Calculated properties

| crystal | space group | case | functional | result | observed |
|---|---|---|---|---|---|
| zinc monoxide (ZnO) | - | - | GLLB-SC | mean electron effective mass 0.24 m_e | electron mass 0.24 m_e (298 K) |
| HfSiC2 | R3m | -2.4% biaxial strain in the (0001) plane | r²SCAN | energy relative to the unstrained cell 17.48 meV/atom; mean in-plane stress, positive in tension -9.253 GPa | - |
| hafnium oxysulfide (HfOS) | P2$_{1}$3 | - | GGA-PBEsol | mean electron effective mass 0.87 m_e | - |
| Be | P63/mmc | - | GGA-PBEsol | resistivity times mean free path, ρλ (along c) 23.29 10⁻¹⁶ Ω m² | - |
| ScInAlN3 | P3m1 | +3% uniaxial strain along [0001] | GGA-PBE | volume 11.3 Å³/atom | - |
| wurtzite BeO | P63mc | - | HSE | calculated smallest direct gap 9.517 eV | band gap 10.2 eV (bromellite) |
| kotulskite (palladium monotelluride) | P6$_{3}$/mmc | under an applied pressure of 3 GPa | rev-vdW-DF2 | lowest optical phonon at the zone centre (negative if imaginary) 85.72 cm⁻¹ | - |
| D022 NbAl3 | I4/mmm | -2% uniaxial strain along [110] | optB88-vdW | density of states within about 0.2 eV of the Fermi level 0.125 states/eV per atom | - |
| aluminium arsenide (AlAs) | - | - | GW (G₀W₀@PBEsol) | calculated band gap 2.02 eV | band gap 2.16 eV (cubic, indirect) |
| TaIrCu$_{2}$ | P4/mmm | - | PET-OMAD-S (machine-learned potential) | shear modulus (Hill average) 70.63 GPa; Young's modulus (Hill average) 192.2 GPa; elastic constant C11 332.6 GPa; elastic constant C12 250.3 GPa; elastic constant C13 159.8 GPa; elastic constant C33 290.9 GPa | - |
| rock-salt rubidium fluoride | Fm$\bar{3}$m | - | HSE06@PBE | calculated smallest direct gap 7.964 eV | band gap 10.0 eV (cubic NaCl) |
| rock-salt HfN | Fm-3m | - | PBEsol+SOC | volume 11.3 Å³/atom | volume 11.53 Å³/atom (diffraction) |
| potassium metatantalate (KTaO$_{3}$) | Pm$\bar{3}$m | (001) biaxial strain, ε$_{∥}$ = +2.4%, ε$_{⊥}$ = 0 | TPSS | calculated band gap 2.16 eV | unstrained KTaO3 (perovskite, Pm-3m): band gap 3.5 eV |
| B1 strontium monoxide | - | (111) biaxial strain, ε = +1% | HSE06@PBE | calculated band gap 5.00 eV | unstrained SrO (rock-salt, Fm-3m): band gap 5.9 eV |
| anti-NiAs-type niobium(III) nitride | - | under an applied pressure of 8 GPa | GGA-PBEsol | volume 10.2 Å³/atom | NbN (P63/mmc) at ambient pressure: volume 10.55 Å³/atom (diffraction) |
| GaAlN2 | R-3m | - | GGA-PBEsol | volume 8.8 Å³/atom | - |